Computed values

Within PET-OMAD-S (machine-learned potential), ZrCo6Ge3Si3 (P-6m2, #187) is found to have an average volume per atom of 12.2 Å³ per atom.
Within rVV10, Hg3S2Te (C2) is found to have an average volume per atom of 28.0 Å³ per atom.
Within SevenNet-0 (machine-learned potential), Pb2HfNbO6 (P4/mmm, #123) is found to have an average volume per atom of 14.2 Å³ per atom.
CaF2-type CoSi2 (-1.2% uniaxial strain along [111]) was studied in GFN1-xTB (tight binding), where its average volume per atom equals 13.6 Å³ per atom. Experiment gives unstrained CoSi2 (Fm-3m) a volume of 12.87 Å³/atom (diffraction).
Within r2SCAN, HfGeSi2O8 (P3m1, #156) is found to have an average volume per atom of 20.5 Å³ per atom.
Within PBEsol, In2AsSb (P-4m2) (+2% biaxial strain in the (001) plane) is found to have an average volume per atom of 31.9 Å³ per atom.
MgCuNiF6 (P-31c) was studied in PBE+U, where its average volume per atom equals 11.4 Å³ per atom.
K3Ag3Bi2 (P-6m2) was studied in r2SCAN, where its average volume per atom equals 31.7 Å³ per atom.